{"formula": "MgCoTe4", "sg": "P21/c", "xc": "DFT (PBE)", "net moment [μB per atom]": 0.16}
{"formula": "Cr2SbTe", "sg": "#187", "case": "+2.4% biaxial strain parallel to (0001), zero out-of-plane strain", "xc": "AM05", "net moment [μB per atom]": 1.53}
{"formula": "VSn2S6", "sg": "P-3m1", "case": "+3% uniaxial strain along [0001]", "xc": "r2SCAN+rVV10", "net moment [μB per atom]": 0.11}
{"formula": "NiFe", "sg": "#187", "case": "+1.5% shear deformation between [1-100] and [0001]", "xc": "DFT (PBE)", "net moment [μB per atom]": 1.55, "observed": "unstrained Fe0.5Ni0.5 (alloy, Fm-3m): saturation moment per atom 1.65 μB (magnetisation)"}